Simulation summary

compound  space group  system  theory  remark  result  experimental value
CdZnW<sub>2</sub>O<sub>8</sub>  P2, no. 3  at a pressure of 5 GPa  PBEsol  -  longest distance from Zn to its first shell of neighbours 2.225 Å; change in volume -3.232 %  -
Mg<sub>2</sub>PdZn  P4/mmm, no. 123  uniaxial strain ε = +0.5% along [001]  PET-OMat-S (machine-learned potential)  without LO-TO splitting  highest zone-center phonon frequency 274 cm⁻¹  -
BaSnHf2O6  P4/mmm  -  PBE  -  formation energy -2.9 eV per atom  -
ordered Sn<sub>0.0625</sub>Ge<sub>0.9375</sub>  P3m1, no. 156  -  PBEsol  -  lattice constant a 4.052 Å; lattice constant c 26.60 Å; density 5.305 g/cm³; mean distance to the nearest neighbour 2.469 Å  -
Ca<sub>5</sub>Fe<sub>2</sub>As<sub>6</sub>  Pbam, no. 55  -  PBE  -  volume 24 Å³ per atom  -
Co<sub>5</sub>Pd<sub>3</sub>Si<sub>2</sub>Ge<sub>2</sub>  Pmm2, no. 25  -  r2SCAN  -  net magnetic moment 0.3 μB per atom  -
half-Heusler TiCoAs  F-43m  at 5 GPa  HSE06  -  calculated band gap 1.9 eV  -
GaB2As3  P3m1  -  PBEsol  -  volume 16 Å³ per atom  -
TiCu  R-3m, no. 166  -  PBEsol  -  volume 14 Å³ per atom  TiCu (P4/mmm): volume = 14.08 Å³/atom (diffraction)
AlNaCs<sub>2</sub>Cl<sub>6</sub>  #225  -  PBEsol  -  lattice constant a 10.21 Å; density 3.300 g/cm³; mean distance to the nearest neighbour 2.634 Å; shortest distance from Cl to its first shell of neighbours 2.335 Å; longest distance from Cl to its first shell of neighbours 2.335 Å  -
HgInGaTe<sub>4</sub>  I-4, no. 82  (001)-plane biaxial strain: +2.25%, cell clamped out of plane  HSE06@PBE  -  calculated band gap 1.1 eV  -
bismuth-IV  -  -  PBEsol  -  lattice constant a 11.23 Å; lattice constant b 6.613 Å; lattice constant c 6.621 Å; density 11.29 g/cm³; mean distance to the nearest neighbour 3.306 Å; shortest distance from Bi to another atom 3.250 Å  Bi (Cmce): a = 4.53, c = 4.87 Å (film, 1 layer, 295 K, STM, on the paper's own axes); Bi (phase not stated): density = 9.8 g/cm³ (solid phase)